Simulation summary

crystal	symmetry	functional	cell volume per atom [Å³ per atom]	measured
cubic Sr16Al24O48Se3Br	F-43m	DFT-r2SCAN	17.7	-
monoclinic dysprosium oxymolybdate (Dy2MoO6)	C2/c	DFT-HSE06	12.7	volume 12.88 Å³/atom (diffraction)
orthorhombic strontium azide (Sr(N3)2)	Fddd	r²SCANh	14.9	-
triclinic Sr15Ni16VO48 (strontium nickel vanadium oxide)	P1	r²SCAN+U	12.1	-
LaRu3B2	P6/mmm	DFT-r2SCAN	13.6	volume 13.63 Å³/atom (diffraction)
tetragonal Cu2BeGeS4	I-4	DFT-r2SCAN	17.1	-
monoclinic BaP3 (barium phosphide)	C2/m	DFT-r2SCAN	25.0	-
fergusonite LuNbO4	C2/c	DFT-r2SCAN	11.9	-
scheelite-type thorium germanate	-	DFT-r2SCAN	12.8	ThGeO4 (I41/amd): volume 14.24 Å³/atom (diffraction)
orthorhombic Sr2La2O5 (strontium lanthanum oxide)	Cmcm	r²SCAN+rVV10	17.3	-
orthorhombic La2ZnO4 (lanthanum zinc oxide)	Pnma	DFT-HSE06	17.2	-
Cu2ZnGeTe2S2	C2	r²SCAN+rVV10	22.3	-
tetragonal intermetallic Sc3In2Ga	P4/mmm	DFT-r2SCAN	21.0	-
tetragonal ordered Mg0.2Hg0.8Se	I-4m2	r²SCAN+rVV10	28.4	-
rhombohedral intermetallic LaRh3	R-3m	DFT-r2SCAN	18.1	volume 18.06 Å³/atom (diffraction)
DyNi2Si2	I4/mmm	DFT-r2SCAN	14.7	-
cubic ordered Ge0.125Si0.875	P-43m	r²SCAN+rVV10	20.3	-
Ca2Te3O8	C2/c	DFT-r2SCAN	18.6	-
CuTaS3	Pnma	r²SCAN+rVV10	19.4	volume 19.80 Å³/atom (diffraction)
tetragonal intermetallic YPd8	I4/mmm	DFT-r2SCAN	15.9	-
orthorhombic Y15ZrSi16 (yttrium zirconium silicide)	Cmm2	DFT-r2SCAN	21.4	-
tetragonal intermetallic Ca2PdIn8	P4/mmm	BEEF-vdW	26.2	-
Ag8AlRh7S16	C2/m	r²SCANh	19.2	-
triclinic Li2Zn5Si5O16	P1	r²SCAN+U	12.1	-